Calculated properties

Crystal; Space group; System; Functional; Result; expt.
zinc blende BeTe; -; temperature: 300; PBEsol; "maximum directional κ_lat at T = 300 K from the phonon BTE with PBEsol force constants 84.52 W/mK; average lattice thermal conductivity of the isotopically pure crystal at 300 K (BTE, PBEsol) 173.25 W/mK; τ_4ph⁻¹/τ_tot⁻¹ of heat-carrying modes (300 K, BTE, PBEsol) 12.9 %; MFP above which phonons contribute half of κ_L at 300 K from the Boltzmann transport equation with PBEsol 196.2 nm; lattice thermal conductivity along the a axis at 300 K from the Boltzmann transport equation with the PBEsol functional 84.52 W/mK; PBEsol phonon thermal conductivity in the b direction at 300 K from Boltzmann transport theory 84.52 W/mK"; -
Ca5Al5Sn; P-6m2, no. 187; -; Eliashberg theory (on r2SCAN's linear response, with PBEsol's spin-orbit correction); "Sommerfeld constant from r2SCAN with any spin-orbit coupling correction included 14.16 mJ/(mol K²); anisotropic Eliashberg T_c (r2SCAN, with any spin-orbit correction) 0.0 K; electron-phonon coupling constant 0.33; superconducting critical temperature T_c from the isotropic Eliashberg equations 0.0 K; λ_ep⟨(ħω)²⟩ in r²SCAN, including any correction for spin–orbit coupling 170 meV²; ω_log (r2SCAN, with any SOC correction) 17.6 meV"; -
A15 Mo3Os; Pm-3n; -; r2SCAN; bulk elastic modulus 305 GPa; -
Tm6Ni2Ga; Immm, no. 71; -; r2SCAN; "second-highest principal plasma energy divided by the highest 0.81; solar absorptance α_s (flat surface) 42 %; luminous transmittance in daylight (10 nm film) 26 %; plasmonic quality factor −ε_1/ε_2 at 633 nm 0.16; reflectance at 633 nm 57 %; reflectivity difference ΔR between polarisations at λ = 633 nm 9 points"; -
Ca2Pd6As5; I4/mmm, no. 139; -; r2SCAN; r2SCAN electron-phonon resistivity at 300 K in the lowest-resistivity direction, including any SOC correction 46.29 micro-ohm cm; -
ordered Mg0.75Cd0.25Te; P-4m2, no. 115; -; derived from HSE06 and from r2SCAN's bands fitted to HSE06's (with spin-orbit coupling); calculated band gap in the presence of spin-orbit coupling 2.50 eV; Mg0.75Cd0.25Te (alloy, F-43m): band gap = 2.8 eV (film)
Ti3Pd4; I4/mmm, no. 139; (110) slab; r2SCAN; work function Φ 4.3 eV; -
Mo3B4; Immm; -; r2SCAN; "r2SCAN Fermi-surface spread of the superconducting gap Δ_k, including any spin-orbit correction 49 %; defect-free London length λ_L calculated with r2SCAN, including the spin-orbit correction if any 44 nm; clean-limit coherence length (r2SCAN, with any SOC correction) 33 nm; λ_ep⟨(ħω)²⟩ in r²SCAN, including any correction for spin–orbit coupling 1064 meV²; ω_log (r2SCAN, with any SOC correction) 25.5 meV"; -
BaSb2O(BO3)2; P63/m; -; G₀W₀@r2SCAN (with r2SCAN's spin-orbit coupling added); "calculated lowest direct G₀W₀ quasiparticle gap including SOC 4.05 eV; calculated E_g,dir − E_g (G0W0+SOC) 0.14 eV"; -
Sc6S5; C2/m; -; r2SCAN; mean atomic volume 19 Å³/atom; -
Hg2CdTe3; Cc, no. 9; -; Boltzmann equation in the hybrid HSE06; mean relative phonon linewidth at 300 K (HSE06) 5.5 %; -
TmZnAsO; P4/nmm; (101) surface; r2SCAN; surface energy 1.0 J/m^2; -
KGdTe2; R-3m, no. 166; -; HSE06; calculated band gap 2.0 eV; -
CaNi2Si; P63/mmc, no. 194; -; r2SCAN; "shear modulus 43 GPa; tensile modulus 112 GPa"; -
BiCu3Co4O12; Im-3, no. 204; -; r2SCAN+U; "theoretical density 7.56 g cm⁻³; E_compound − E_competing phases 35 meV/atom"; -
Ag2CdSnTe2Se2; P1, no. 1; temperature: 300; r2SCAN+rVV10; "lattice thermal conductivity along the most conductive direction at 300 K (BTE, r2SCAN) 0.65 W/mK; r2SCAN-BTE orientationally averaged lattice thermal conductivity at 300 K in the isotopically pure limit 0.62 W/mK; Γ_4ph/Γ_total of heat-carrying phonons at 300 K (r2SCAN, BTE) 34.7 %; MFP below which phonons contribute 50% of κ_lat at 300 K (r²SCAN, BTE) 13.0 nm; κ_L along a at 300 K (BTE, r2SCAN) 0.63 W/mK; component of the lattice thermal conductivity tensor along b at 300 K (DFT-r2SCAN, BTE) 0.62 W/mK"; -
C54 TiGe2; Fddd; -; phonons alone in r2SCAN, at 300 K; "r2SCAN electron mean free path at 300 K, including any spin-orbit correction 11.0 nm; intrinsic (phonon-limited) resistivity ρ_e-ph at T = 300 K (r²SCAN plus SOC correction, if any) 14.09 micro-ohm cm"; -
ZnAlSbTe; Pmn21, no. 31; temperature: 300, grain: 20; Boltzmann equation in r2SCAN; "Tr(κ_L)/3 at 300 K from DFT (r2SCAN) and the Boltzmann transport equation 14.29 W/mK; r2SCAN BTE phonon thermal conductivity κ_ph in the direction of poorest heat conduction at 300 K 13.72 W/mK; κ_L,max/κ_L,min at 300 K (r2SCAN, BTE) 1.09; average phonon linewidth-to-frequency ratio at 300 K from the Boltzmann transport equation with r2SCAN 0.74 %; proportion of κ_L due to wave-like phonon tunnelling at 300 K (Boltzmann equation, r2SCAN) 0.31 %; direction-averaged κ_L (r2SCAN, 300 K, 20 nm grains) 2.62 W/mK"; -
La3ZnO; Cmcm, no. 63; -; r2SCAN; "shear modulus 25 GPa; tensile modulus 66 GPa"; -
MoPt2; Immm, no. 71; -; r2SCAN; formation energy from the elements -0.4 eV/atom; -
ordered Sr0.25Ca0.75O; Pm-3m, no. 221; -; DD-r2SCANH with spin-orbit coupling; calculated band gap 6.4 eV; -
PbO; Cmcm, no. 63; -; HSE06 with spin-orbit coupling; calculated band gap 2.0 eV; PbO (α-PbO litharge, tetragonal, P4/nmm): band gap = 1.92 eV
ZrNi4Ge2; P42/mnm, no. 136; -; r2SCAN; "theoretical density 8.49 g cm⁻³; E_compound − E_competing phases 31 meV/atom; cohesive energy 5.05 eV/atom; DOS at the Fermi level 0.74 per eV per atom"; -
TiVO4; C2221; -; r2SCAN+U; net magnetic moment μ 0.2 Bohr magnetons per atom; -